Computed values

Formula	Symmetry	System	Functional	Remark	Highest Γ-point phonon frequency [1/cm]	experiment
ScAlN2	P3m1	on the lattice of GaAlN2	r²SCAN	without LO-TO splitting	801	-
MnPtTe2	P-3m1	-	PET-OMat-S (machine-learned potential)	without LO-TO splitting	159	-
ZrS<sub>2</sub>	#227	-	SevenNet-0 (machine-learned potential)	without LO-TO splitting	320	ZrS2 (1T trigonal (phase I), P-3m1): highest zone-centre phonon = 332.7 cm⁻¹ (powder, Raman scattering)
ordered Ge<sub>0.25</sub>Si<sub>0.75</sub>	#160	under an applied pressure of 4 GPa	PET-OMAD-S (machine-learned potential)	without LO-TO splitting	513	Ge0.25Si0.75 (diamond-type random alloy, Fd-3m): highest zone-centre phonon = 502 cm⁻¹ (film, 300 K, Raman scattering)